beta-GaAlO<sub>3</sub> (100) surface, 17.5 Å film by PBEsol → mean distance to the nearest neighbour 1.845 Å, distance between the film's outermost nuclei 15.68 Å, shortest distance between two atoms 1.810 Å
monoclinic Sn<sub>2</sub>Pt<sub>2</sub>S<sub>7</sub>Se in #8, isolated sheet, 2 layers by HSE06@PBE (remark: doubtful) → electron affinity 4.80 eV
α-quartz silicon(IV) oxide, boron dopant on a silicon site (BSi), 1 in 9 by r²SCAN → theoretical widest gap near the Fermi level 6.184 eV, theoretical gap between filled and empty levels 0.111 eV; vs measured: undoped SiO2 (quartz, P3121): band gap = 9.0 eV (approximate)
monoclinic gallium chloride (GaCl<sub>3</sub>) in #12 by PBE+D3(BJ) → highest zone-centre vibration of the computed cell 302.7 cm⁻¹
trigonal potassium platinum carbide K<sub>2</sub>PtC<sub>2</sub> in #164, neutral oxygen interstitial (O<sub>i</sub>), 30-atom cell by r²SCAN → largest shift of a host atom 0.678 Å
CsKMnH6 in F-43m, (110) surface, 9.0 Å film by MACE-MPA-0 (machine-learned potential) → surface energy 0.26 J/m2
tetragonal Cs<sub>2</sub>TeSeO<sub>8</sub> in #119 by PBEsol → energy of formation -0.84 eV/atom
tetragonal sodium orthothiostannate (Na<sub>4</sub>SnS<sub>4</sub>) in #114, (001) surface, 14.0 Å film by HSE06@PBE → ionization energy 6.64 eV
TaV2Co6Ni3 in R-3m by WC (remark: doubtful: it includes the strain energy of another functional's geometry) → energy of mixing from VCo2Ni and TaCo2Ni in the R-3m structure 16.31 meV/atom
Cs3BrI2 in P4/mmm, (110) surface, 9.4 Å film by HSE06@PBE → ionization energy 5.69 eV
trigonal scandium titanium nitride ScTiN<sub>2</sub> in #156 by PET-OMAD-S (machine-learned potential) → elastic constant C44 186.8 GPa, Poisson's ratio (Hill average) 0.201
rock-salt germanium carbide (001) surface in #225, 4.3 Å film by PBEsol → surface energy 0.95 J/m2
NbWMo intermetallic, (010) thin film, about 9 Å thick (on the ordered crystal's own axes), with Co for the outermost Mo by PBE → work function 4.26 eV
HfSi4C5 in I-4, (100) surface, 14.1 Å film by r2SCANh (remark: doubtful: the step to a band edge, which was taken from another method's bands, may not hold here) → theoretical band gap 0.46 eV
AlBN2 in Pmc21 by LDA (remark: doubtful: it includes the strain energy of another functional's geometry) → energy of formation -1.46 eV/atom
tetragonal strontium hafnium zirconium oxide Sr<sub>2</sub>HfZrO<sub>6</sub> (100) surface in #87, 8.6 Å film by HSE06 → electron affinity 1.77 eV
Ta3Ga2 in P4/mbm, (100) surface, 6.9 Å film by PET-MAD-S 1.6 (machine-learned potential) → surface energy 2.94 J/m2
PtCuSn2 in P-6m2, neutral Cu vacancy, 32-atom cell, from the pure elements by PBEsol → defect formation energy 0.58 eV
o-silicon monophosphide, isolated sheet, 1 layer by HSE06 → theoretical smallest direct gap 2.695 eV; vs measured: bulk SiP (Cmc21): band gap = 1.71 eV
rhombohedral InPb intermetallic in #166, (11-20) surface, 3.5 Å film by RPBE → density of states within about 0.2 eV of the Fermi level 0.652 states/eV per atom
trigonal indium scandium aluminum nitride In<sub>3</sub>ScAl<sub>2</sub>N<sub>6</sub> in #157, tin dopant on an indium site (SnIn), 1 in 9 by r²SCAN → substitution energy 1.17 eV
tetragonal gallium aluminum phosphide GaAl<sub>2</sub>P<sub>3</sub> (100) surface in #119, 5.8 Å film by HSE06@PBE → electron affinity 4.94 eV
TiMoS2Te2 in P3m1, neutral Ti-on-Mo antisite, 24-atom cell by rev-vdW-DF2 → mean outward shift of the defect site's first shell of neighbours -0.005 Å, largest shift of a host atom 0.093 Å
Ge in P43212, (001) surface, 5.4 Å film, hydrogen-capped by HSE06 → ionization energy 5.65 eV
Zr3WO8 in P1 by PBE → mean distance from W to its 7 nearest neighbours 2.095 Å
D022 NbPd3 in I4/mmm, neutral Pd vacancy (site 1 of 2), 36-atom cell, Nb-rich by PBEsol → defect formation energy 1.43 eV
LaBi2FeO6 in R3, neutral Bi vacancy (3-fold site), 30-atom cell by HSE06 (remark: doubtful) → theoretical widest gap near the Fermi level 0.675 eV
rhombohedral ordered In<sub>0.5</sub>Ga<sub>0.5</sub>Se in #160 by PET-MAD-S 1.6+D3(BJ) (machine-learned potential) → shear modulus (Hill average) 17.78 GPa, Young's modulus (Hill average) 44.70 GPa, elastic constant C11 80.92 GPa, elastic constant C12 23.51 GPa, elastic constant C13 12.41 GPa, elastic constant C33 38.64 GPa
monoclinic Cd<sub>6</sub>TeS<sub>3</sub>Se<sub>2</sub> in #8 by r²SCAN (remark: doubtful) → hole mass (harmonic mean over directions) 0.380 m_e
B3P2N in Cmcm, sheet, 2 layers by rev-vdW-DF2 → electron affinity 4.30 eV
monoclinic ordered MoS<sub>1.5</sub>Se<sub>0.5</sub> in #8 by PET-OMat-S+D3(BJ) (machine-learned potential) → volume 18.0 Å³/atom
monoclinic hafnium tin selenide HfSn<sub>3</sub>Se<sub>8</sub> in #10 by PBE+D3(BJ) → volume 25.3 Å³/atom